| formula | space group | functional | result | lab value |
|---|---|---|---|---|
| Mg3Au | I4/mmm, tetragonal | DFT (PBEsol) | volumetric mass density 6.02 g cm⁻³; electronic density of states at the Fermi level N(E_F) 0.27 per eV per atom | - |
| Li4OsNbO7 | P1 | r2SCAN meta-GGA | net magnetization 0.00 μB/atom | - |
| LuBiPoSe2 | R3m, rhombohedral | optB86b-vdW | volumetric mass density 8.40 g cm⁻³; energy above the convex hull of competing phases 36 meV per atom | - |
| RbCaSb | P4/nmm | r2SCAN meta-GGA | computed bandgap 2.06 eV | - |
| Cr3C2 | Pnma | r2SCAN meta-GGA | V/N 8.9 A^3/atom | volume = 9.02 Å³/atom (diffraction) |
| TiP-type HfAs | - | r2SCAN+rVV10 | net magnetization 0.00 μB/atom | - |
| Mn4Fe6C | Cmmm | r2SCAN meta-GGA | bulk modulus K 154 GPa | - |
| ZrNiP | P63/mmc | r2SCAN meta-GGA | volumetric mass density 6.80 g cm⁻³; energy above the convex hull of competing phases -53 meV per atom; crystal binding energy relative to isolated atoms 5.83 eV per atom; electronic density of states at the Fermi level N(E_F) 0.56 per eV per atom | - |